{"compound": "IrTe6Cl3", "space_group": "R-3c", "method": "rev-vdW-DF2", "volume [Å³/atom]": 29.2}
{"compound": "Fe2InSi", "space_group": "P4/mmm", "system": "spins antiparallel between neighbouring (110) planes", "method": "DFT (PBEsol)", "density [g/cm³]": 8.462, "mean distance to the nearest neighbour [Å]": 2.460}
{"compound": "Ti6MoCu", "space_group": "Cmmm", "method": "MACE-MPA-0 (machine-learned potential)", "volume [Å³/atom]": 16.1}
{"compound": "CsRbNaYCl6", "space_group": "F-43m", "system": "biaxial ε∥ = -1.6%, (001) plane", "method": "DFT (PBEsol)", "volume [Å³/atom]": 29.1}
{"compound": "RuIrCo", "space_group": "P3m1", "system": "pressure: 12 GPa", "method": "DFT (PBEsol)", "net moment [μB/atom]": 0.45}
{"compound": "MgCd2Hg2Te5", "space_group": "I-4m2", "system": "uniaxial [001] strain of +2%, laterally clamped", "method": "hybrid DFT (HSE06)", "mean distance to the nearest neighbour [Å]": 2.847, "shortest distance from Te to its first shell of neighbours [Å]": 2.821, "longest distance from Te to its first shell of neighbours [Å]": 2.864}
{"compound": "CsErO2", "space_group": "R-3m", "system": "with the lattice vectors of CsScO2", "method": "DFT (PBEsol)", "largest spin moment on one atom [μB]": 2.861}
{"compound": "V2Mo5", "space_group": "C2/m", "method": "MACE-MPA-0 (machine-learned potential)", "energy of formation [eV/atom]": -0.11}
{"compound": "W3MoS7Te", "space_group": "P3m1", "method": "DFT (LDA)", "calculated band gap [eV]": 0.34}
{"compound": "Y5AsSe4", "space_group": "Immm", "system": "on the lattice of Sc5AsSe4", "method": "hybrid DFT (HSE06)", "calculated band gap [eV]": 0.00}
{"compound": "AuZnI3", "space_group": "C2/m", "method": "evGW0@r²SCAN", "remark": "doubtful: the cell's symmetry or starting geometry may have kept it from a lower structure", "calculated smallest direct gap [eV]": 2.158, "median energy of the optical transitions [eV]": 6.571}
{"compound": "Au7Pb", "space_group": "Fm-3m", "method": "DFT (LDA)", "remark": "without LO-TO splitting", "top optical phonon [cm-1]": 146}
{"compound": "Y2AsP", "space_group": "P4/mmm", "method": "DFT (r2SCAN)", "energy of formation [eV/atom]": -1.86}
{"compound": "nickel(II) oxide (NiO)", "space_group": "R-3m", "method": "DFT (r2SCAN)", "net moment [μB/atom]": 0.00}
{"compound": "niobium monoselenide (NbSe)", "space_group": "Cmcm", "method": "WC", "density of states within about 0.4 eV of the Fermi level [states/eV per atom]": 0.718}
{"compound": "Mn4Ru3Al", "space_group": "Immm", "method": "MVS", "density of states within about 0.2 eV of the Fermi level [states/eV per atom]": 1.148, "spin polarisation near the Fermi level [%]": 37.95, "largest spin moment on one atom [μB]": 3.387}
{"compound": "Y5O7", "space_group": "C2/m", "system": "uniaxially strained by +1.5% along [010]", "method": "r²SCAN+SOC", "density of states within about 0.4 eV of the Fermi level [states/eV per atom]": 0.139}
{"compound": "Ti4CuAl5", "space_group": "P4/mmm", "method": "DFT (PBEsol)", "calculated band gap [eV]": 0.00}
{"compound": "LuPt5As", "space_group": "P4/mmm", "method": "DFT (PBEsol)", "volume [Å³/atom]": 16.4}
{"compound": "Cu2HgGeSe3Te", "space_group": "Cm", "system": "uniaxially strained by +2.4% along [010]", "method": "vdW-DF-cx", "calculated band gap [eV]": 0.00}
{"compound": "Au3Ag7", "space_group": "C2/m", "method": "EAM (force field)", "lowest optical phonon at the zone centre (negative if imaginary) [cm⁻¹]": 51.04}
{"compound": "T′-phase lanthanum cuprate", "system": "[001]–[110] shear strain: +1.8%", "method": "DFT (r2SCAN)", "density of states within about 0.2 eV of the Fermi level [states/eV per atom]": 0.108, "energy relative to the unstrained cell [meV/atom]": 0.680, "shear stress [GPa]": 0.843}
{"compound": "wolframite-type NiMoO4", "space_group": "P2/c", "system": "spins 120° spiral", "method": "DFT (LDA)", "largest spin moment on one atom [μB]": 1.165, "energy relative to the parallel start [meV per Ni atom]": -66.14, "lab value": "NiMoO4 (C2/m): ordered moment = 1.45 μB (for Ni, 1.5 K, neutron powder diffraction)"}
{"compound": "Fe2Co2Al", "space_group": "R-3m", "method": "DFT (r2SCAN)", "remark": "without LO-TO splitting", "top optical phonon [cm-1]": 358}